Calculated properties

According to r²SCAN, Li3SnSiO4(BO3) in P2_1/m has a volume per atom of 10.7 Å³ per atom.

At the r²SCAN level, triiron silicide in P6_3/mmc shows a volume per atom of 11.4 Å³ per atom. Measurements on Fe3Si (Fm-3m) find a volume of 11.34 Å³/atom (diffraction).

At the r2SCAN+rVV10 level, CsNpTiTe5 in Pmma shows a volume per atom of 34.0 Å³ per atom.

According to r²SCAN, HfPt6Cu in P4/mmm has a volume per atom of 15.3 Å³ per atom.